Computed values

| crystal | space group | case | method | volume per atom [Å^3/atom] | lab value |
|---|---|---|---|---|---|
| GaInSb2 | P3m1 | biaxial ε_∥ = -2%, (0001) plane | DFT-LDA | 29.8 | - |
| La2RuNiO6 | P4/mmm | - | DFT (PBEsol) | 11.6 | La2RuNiO6 (P21/c): volume 12.28 Å³/atom (diffraction) |
| BaPbSn2O6 | Amm2 | - | r2SCAN meta-GGA | 13.9 | - |
| palladium (Pd) | - | - | EAM (force field) | 14.7 | volume 14.71 Å³/atom (diffraction) |
| beta-germanium nitride | P6_3/m | starting from the P63 structure | PET-OMAD-S (machine-learned potential) | 12.4 | - |
| SnTiZn2O6 | R3 | under uniaxial strain of +0.5% in the [0001] direction | DFT (PBEsol) | 10.8 | - |
| AlCoSc | Amm2 | - | DFT (PBE) | 15.5 | - |
| WMoC2 | P63/mmc | -0.75% biaxial strain in the (0001) plane | DFT (PBEsol) | 10.2 | - |
| ScYCe2O6 | P3m1 | - | MACE-MPA-0 (machine-learned potential) | 14.1 | - |
| NbOsO4 | Cmmm | -1% uniaxial strain along [100] | r2SCAN meta-GGA | 11.2 | - |
| Rb2WF4Cl2 | P4/mmm | - | DFT (PBEsol) | 20.3 | - |
| NbTaNa2O6 | C2 | - | r2SCAN+rVV10 | 13.2 | - |
| Al4ZnMgTe8 | F-43m | - | DFT (PBEsol) | 27.8 | - |
| CaMnO2 | C2/m | - | DFT (PBE) | 12.5 | - |
| SnTiPb2O6 | Fm-3m | under uniaxial strain of +1% in the [110] direction | BLYP | 13.9 | - |
| Zr11VO24 | Pmm2 | - | CHGNet 0.3.0 (machine-learned potential) | 11.6 | - |